Computed values

Compound  Symmetry  Case  Theory  Result  experiment
trigonal InGaN2  P3m1  -  DFT (PBE)  calculated minimum direct band gap 0.205 eV  In0.5Ga0.5N (alloy, wurtzite, P63mc): band gap = 1.75 eV (film, 295 K, optical absorption)
rhombohedral HfSi5C6  R3  -  rev-vdW-DF2  direction-averaged hole mass m_h (harmonic mean) 1.111 m_e  -
hexagonal VC  P6_3/mmc  started as wurtzite  DFT (PBE)  electronic DOS g(E_F) 0.725 states/eV per atom; average v_F 3.476 10⁵ m/s; E − E_rocksalt 101.6 meV/atom  -
cubic K4SnS4  P-43m  -  PBE0@PBE  calculated minimum direct band gap 3.598 eV  -